InNiO₃ (indium nickel oxide) (R3c) by r2SCAN+rVV10 (remark: doubtful: it includes the strain energy of another functional's geometry) => E_f -1.46 eV atom⁻¹
Ca₂PbBr₆ (calcium lead bromide) (P3̄1m) by r2SCAN+rVV10 => E_f -2.07 eV atom⁻¹
HfSbS₄ (C2/m) by HSE06+D3(BJ) (remark: doubtful: it includes the strain energy of another functional's geometry) => E_f -1.04 eV atom⁻¹
BeZnTe2 (Pmn21) by PET-MAD-S 1.6 (machine-learned potential) => E_f -0.53 eV atom⁻¹
hafnium dodecaboride (Fm3̄m) by TM => E_f -0.21 eV atom⁻¹
TiTaNb₂N₄ (titanium tantalum niobium nitride) (P4mm) by r²SCAN => E_f -1.32 eV atom⁻¹
LiCaAs (lithium calcium arsenide) (P4/nmm) by HSE => E_f -1.16 eV atom⁻¹
intermetallic NbPtCu₄ (F4̄3m) by HSE (remark: doubtful: it includes the strain energy of another functional's geometry) => E_f -0.16 eV atom⁻¹
W4Ru6NiPt (P1) by HSE => E_f 0.14 eV atom⁻¹
intermetallic LaPdAuAg (R3m) by PET-OMat-S (machine-learned potential) => E_f -0.60 eV atom⁻¹
Ti₄MoC₄ (titanium molybdenum carbide) (I4/m) by MACE-MPA-0 (machine-learned potential) => E_f -0.75 eV atom⁻¹
intermetallic TiNbTa₈Mo₂ (P1̄) by HSE => E_f -0.07 eV atom⁻¹
intermetallic YSc₄ (I4/mmm) by r2SCAN+SOC => E_f 0.07 eV atom⁻¹
ordered HgS₀.₆Se₀.₄ (C2) by PBEsol+D3(BJ) (remark: doubtful: it includes the strain energy of another functional's geometry) => E_f -0.17 eV atom⁻¹
Nb₃V₂N₅ (niobium vanadium nitride) (Cm) by rev-vdW-DF2 (remark: doubtful: it includes the strain energy of another functional's geometry) => E_f -1.32 eV atom⁻¹
RuCo3Ni2Cu2 (P-1) by SevenNet-l3i5 (machine-learned potential) => E_f 0.13 eV atom⁻¹
MnCo₂Se₆ (manganese cobalt selenide) (C2/m), nanosheet, 1-layer by r2SCAN+rVV10 => E_f -0.34 eV atom⁻¹
ordered In₀.₂Ga₀.₄Al₀.₄Sb (Cm) by GGA-PBEsol => E_f -0.10 eV atom⁻¹
ordered SrNi₂Mg₁.₅Zn₁.₅ (Cmmm) by GGA-PBEsol => E_f -0.11 eV atom⁻¹
ordered Cu₂ZnSiTe₀.₅Se₃.₅ (P1) by DFT-LDA (remark: doubtful: it includes the strain energy of another functional's geometry) => E_f -0.23 eV atom⁻¹
Li₅RuO₄ (lithium ruthenium oxide) (C2/m) by HSE => E_f -1.78 eV atom⁻¹
La2Os4Ga3CuC2 (I4mm) by HSE => E_f -0.32 eV atom⁻¹
Pb2ZnO2Cl2 (C2/m), sheet, 1 layer by r2SCAN+rVV10 => E_f -1.43 eV atom⁻¹
CuBr2 (C2/m) by SevenNet-0 (machine-learned potential) (remark: doubtful: it includes the strain energy of another functional's geometry) => E_f -0.39 eV atom⁻¹ [observed: formation enthalpy -141.8 kJ/mol (298.15 K)]
uranyl metaborate (C2/c) by rVV10 => E_f -2.83 eV atom⁻¹ [observed: formation enthalpy -2543 kJ/mol (298.15 K, reaction calorimetry)]
AgInSTe (Cc) by HSE => E_f -0.46 eV atom⁻¹
ordered Sn₀.₃₁₂₅Si₀.₁₈₇₅Ge₀.₅ (Pm) by GGA-PBEsol => E_f 0.10 eV atom⁻¹
rhombohedral bismuth triiodide (R3̄) by PBEsol+D3 (remark: doubtful: it includes the strain energy of another functional's geometry) => E_f -0.81 eV atom⁻¹ [observed: formation enthalpy -150.6 kJ/mol (298 K)]
IrCo₃Rh₄Mn₄Si₄ (P4̄3m) by r²SCAN => E_f -0.63 eV atom⁻¹
ordered Cd₂Si₀.₅Ge₀.₅Se₄ (Amm2) by r²SCAN => E_f -0.61 eV atom⁻¹
IrSiTe (P2₁/c) by HSE => E_f -0.68 eV atom⁻¹
ScAsTe (P4/nmm) by r²SCAN => E_f -1.10 eV atom⁻¹